Calculated properties

Compound  Symmetry  Case  experiment  Theory  Remark  Calculated band-gap energy [eV]
chalcopyrite zinc tin phosphide  I4̄2d  +1% biaxial strain in the (001) plane  unstrained ZnSnP2 (I-42d): band gap = 1.67 eV (295 K, band-to-band photoluminescence)  B3LYP  -  1.89
1T-Sc₂CCl₂  P3̄m1  -  -  rSCAN  -  1.09
ordered TiMoS₂.₅Se₁.₅  P3m1  +2.25% shear strain between [11-20] and [1-100]  -  HSE06+D3(BJ)  -  0.00
Pb3SnS3Se  R3m  -  -  HSE06  doubtful: the cell may not be fully relaxed  0.54